First-principles data

crystal  symmetry  system  expt.  method  remark  calculated smallest valence-to-conduction band gap at the same k-point [eV]
1T-SnSe2  No. 164  freestanding sheet, 1L  bulk SnSe2 (P-3m1): smallest direct gap 1.62 eV (optical measurement)  rev-vdW-DF2  -  1.036
10H-PbI2  -  freestanding sheet, 1L  PbI2 (R-3m): band gap 2.8 eV (film, 2 layers, scanning tunnelling spectroscopy)  PBEsol  -  2.816
Zn5Se3Te2  No. 44  (100) face, d_slab = 6.2 Å  -  HSE06@PBE  -  2.729
Mg2Cl3Br  No. 187  -  -  HSE03  -  3.929
InGaSSe  No. 160  freestanding sheet, 1L  -  HSE06  -  2.278
MgZn2O3  No. 36  -  MgZn2O3 (alloy, P63mc): band gap 3.99 eV (film, optical transmission)  PBE  -  1.519
HfSiO4  No. 216  (110) face, d_slab = 8.8 Å  -  LDA  -  0.699
Sn4TeS3Se4  No. 156  freestanding sheet, 2-layer-thick film  -  optB86b-vdW  -  0.649
Cu2InAlO4  No. 166  (11-20) face, d_slab = 7.7 Å  -  r²SCAN  -  0.513
SnSi3  No. 42  -  -  PBEsol  doubtful: the gap is so narrow that the bands may be crossed or inverted  0.233
stishovite (SiO2)  P42/mnm  (001) surface, 12.1 Å film  bulk SiO2 (P42/mnm): optical gap 8.75 eV (single crystal, 290 K, optical absorption threshold)  PBE  -  2.447
Ta2Se5  Pmmn  sheet, 1 layer  -  HSE06@PBE  -  1.608